Calculated properties

NiIr7 [Fm-3m] | BEEF-vdW | computed VBM–CBM gap 0.00 eV
tetragonal Ga3BaSi [I4mm, tetragonal] | TM | computed VBM–CBM gap 0.00 eV
tetragonal Si2C3 [I-4m2, tetragonal], at 2.5 GPa | PBEsol+D3(BJ) | computed VBM–CBM gap 1.05 eV
triclinic TeSe3O [P1, triclinic], +2% biaxial strain in (010), no Poisson relaxation | r²SCAN | computed VBM–CBM gap 1.40 eV
monoclinic ordered LaSn0.25Ge0.75 [Cm, monoclinic], -3% biaxial strain parallel to (010) | HSE12s | computed VBM–CBM gap 0.00 eV
tetragonal AuCu2La [P4/mmm, tetragonal], at the lattice parameters of LaPd2Au | HSE06 | computed VBM–CBM gap 0.00 eV
tetragonal AlSr2O3H [I4mm, tetragonal], +3% biaxial strain parallel to (110) | HSE06 | computed VBM–CBM gap 5.16 eV
Li2HfCl6 [R-3] | DD-r²SCANH | computed VBM–CBM gap 7.36 eV
SnGe12Si3 [P3m1], +3% biaxial strain in the (0001) plane, other dimensions held | TM | computed VBM–CBM gap 0.00 eV
trigonal ordered Hf0.75Zr0.25Se2 [P-3m1, trigonal], at 4 GPa | HSE06 | computed VBM–CBM gap 0.54 eV
cubic SrBa2SeO6 [Fm-3m, cubic] | r²SCAN | computed VBM–CBM gap 3.40 eV
orthorhombic AlGa2NP2 [Imm2, orthorhombic], at 4 GPa | HSE06 | computed VBM–CBM gap 1.25 eV
cubic ordered Cs0.75K0.25Au [Pm-3m, cubic] | HSE06 | computed VBM–CBM gap 2.11 eV
monoclinic GaLu3SiGe3O14 [C2/m, monoclinic] | PBEsol | computed VBM–CBM gap 2.07 eV
tetragonal TiNb2Mg [P4/mmm, tetragonal], at the lattice parameters of MgZr2Ti | PBEsol | computed VBM–CBM gap 0.00 eV
scheelite-type MoSrO4 [I4_1/a, tetragonal], +0.75% biaxial strain parallel to (001) | HSE06 | computed VBM–CBM gap 5.25 eV
tetragonal La2Mg3Ba [P4/mmm, tetragonal] | PBEsol+SOC | computed VBM–CBM gap 0.00 eV
tetragonal ordered AlP0.25As0.5Sb0.25 [P-42m, tetragonal] | WC | computed VBM–CBM gap 0.54 eV
tetragonal NbCs2O3F [I4mm, tetragonal] | HSE06 | computed VBM–CBM gap 2.89 eV
hexagonal SnO [P6_3mc, hexagonal] | LDA | computed VBM–CBM gap 0.84 eV; vs measured: SnO (P4/nmm): band gap = 0.7 eV
cubic CaNaP [F-43m, cubic] | HSE06 | computed VBM–CBM gap 2.60 eV
hexagonal AlAgY [P-6m2, hexagonal] | HSE06 | computed VBM–CBM gap 0.00 eV
orthorhombic ThCs2Br3Cl2I [Fmm2, orthorhombic] | optB88-vdW | computed VBM–CBM gap 3.61 eV
trigonal Zn5HgS3Se3 [P3m1, trigonal] | HSE06 | computed VBM–CBM gap 1.83 eV